Computed values

compound, symmetry, case, measured, method, remark, result
Mo4AlS8 (001) surface, I-4m2, 14.5 Å film, -, r²SCAN+D3(BJ), doubtful, work function 5.23 eV
SnGeSiO6, P312, -, -, r²SCAN, doubtful, hole mass (harmonic mean over directions) 3.011 m_e
NbPdSi, Pnma, -, "a = 6.43, b = 3.767, c = 7.444 Å (Guinier powder X-ray diffraction, on the paper's own axes)", r²SCAN, -, lattice constant a 6.458 Å; lattice constant b 3.755 Å; lattice constant c 7.451 Å
Zr3Ru4Ga, R-3m, "Si-for-Ga substitution (SiGa), 1 in 4", -, MACE-MPA-0 (machine-learned potential), -, substitution energy -0.19 eV
gamma-molybdenum monocarbide, -, "Ag-for-Mo substitution (AgMo), 1 in 18", -, MS-B86bl, doubtful: it includes the strain energy of another functional's geometry, substitution energy 5.18 eV
Pt2CuAl, P4/mmm, "Sb substituting for Cu, 1 in 8", -, OFR2, -, density of states within about 0.4 eV of the Fermi level 0.284 states/eV per atom
In5GaNAs5, P1, "neutral vacancy on the As sublattice (VAs) (site 4 of 5), 24-atom cell", -, AM05, -, theoretical gap between filled and empty levels 0.000 eV
La2VAsO8, I-4m2, -, -, r²SCAN, -, volume 15.1 Å³ per atom
IrSn2, -, "(311)-oriented slab, about 8 Å thick, with Ge for the outermost Sn", -, r²SCAN, -, theoretical band gap 0.00 eV
Pt2Cu3, C2/m, "neutral C at an interstitial site (C_{i}), 30-atom cell, Cu-rich", -, MS0, doubtful: it includes the strain energy of another functional's geometry, formation energy 2.44 eV
Mg2RuH6 (111) surface, Fm-3m, 15.2 Å film, -, vdW-DF-C09, -, theoretical smallest direct gap 3.106 eV
Au2Ag3Zn6 (100) surface, C2/m, 12.5 Å film, -, r²SCAN+SOC, doubtful: it includes the strain energy of another functional's geometry, surface energy 0.78 J/m²
Rh4Ni (001) surface, Immm, 13.2 Å film, -, PBEsol, -, surface energy 2.82 J/m²
Cd2SnSe3S, P1, -, -, SOGGA11-X, -, theoretical band gap 3.44 eV
Y6BS5 (100) surface, C2/m, 9.4 Å film, -, HSE06, -, work function 3.34 eV
In3Ga5Te4Se4, Pm, "P-for-Se substitution (PSe) (site 4 of 4), 1 in 8", -, HSE06+D3(BJ), doubtful: it includes the strain energy of another functional's geometry, substitution energy 1.69 eV
MoV3S8, P1, -, -, HSE06+D3(BJ), -, largest spin moment on one atom 1.144 μB
HfCuSi2 (100) surface, P4/nmm, 7.3 Å film, -, LDA, -, theoretical band gap 0.00 eV
Ga7SeN8, Cm, middle pair, -, r²SCAN, -, interaction energy of the pair (negative for attraction) -1.309 eV
PdNi2Ge4, R-3m, -, -, HSE06, -, density of states within about 0.4 eV of the Fermi level 0.268 states/eV per atom
Hf2ZrTiO8, C2/m, "neutral vacancy on the Hf sublattice (VHf), 36-atom cell, from the pure elements", -, MACE-MPA-0+D3(BJ) (machine-learned potential), -, formation energy 15.27 eV
zirconium monosulfide, P4/nmm, "Br-for-S substitution (BrS), 1 in 16", -, TM, -, density of states within about 0.4 eV of the Fermi level 0.581 states/eV per atom
SrPd2Au4 (100) surface, I4/mmm, 7.0 Å film, -, r²SCAN, -, mean distance to the nearest neighbour 2.782 Å; distance between the film's outermost nuclei 5.994 Å; shortest distance between two atoms 2.672 Å
Ga2ScAlO6, R3, -, -, LDA, -, electron effective mass 0.37 electron masses